According to MACE-MPA-0 (a learned potential that was trained on PBE), at its own relaxed structure and not DFT's, D022 TaAl3 has a formation energy of -0.3 eV atom⁻¹. In experiments on TaAl3 (I4/mmm), the formation enthalpy is -95.3 kJ/mol (298 K, Knudsen effusion mass spectrometry).
At the PBE0 level, C14 NbMn2 shows a formation energy of 0.1 eV atom⁻¹. Measurements on it find a formation enthalpy of -45.2 kJ/mol (at 298 K, by drop calorimetry).
According to SCAN, colquiriite LiCaAlF6 has a formation energy of -3.9 eV atom⁻¹.
At the revPBE+D3 level, orthorhombic LaFeO3 (space group Pnma, no. 62) shows a formation energy of -2.4 eV atom⁻¹. Measurements on it find a formation enthalpy of -2.848 eV/atom (298 K).
At the PBE0 level, zinc-blende InP (space group F-43m) shows a formation energy of -0.4 eV atom⁻¹. When it is measured, the formation enthalpy is -88.7 kJ/mol (298 K).
At the B3LYP level, B19 MoPt shows a formation energy of -0.3 eV atom⁻¹.
At the DFT-r2SCAN level, hexagonal Eu9MgB20O41S2 (space group P63/m, no. 176) shows a formation energy of -2.9 eV atom⁻¹.
At the optB88-vdW level, orthorhombic Dy4GaSbS9 (space group Aea2, no. 41) shows a formation energy of -1.7 eV atom⁻¹.
At the MS2 level, β-Bi2Mo2O9 shows a formation energy of -1.7 eV atom⁻¹.
At the PBE0 level, monoclinic Cs2SnP2Se6 (space group P21/c, no. 14) shows a formation energy of -0.7 eV atom⁻¹.
According to LAK, CsCl-type CsI (space group Pm-3m) has a formation energy of -1.7 eV atom⁻¹. When CsI (Pm-3m) is measured, the formation enthalpy is -337 kJ/mol (298 K).
According to r²SCAN+D3, Co2TiGa (space group Fm-3m) has a formation energy of -0.5 eV atom⁻¹. When it is measured, the formation enthalpy is -217 kJ/mol (give or take 0.027, at 298 K, by direct synthesis calorimetry).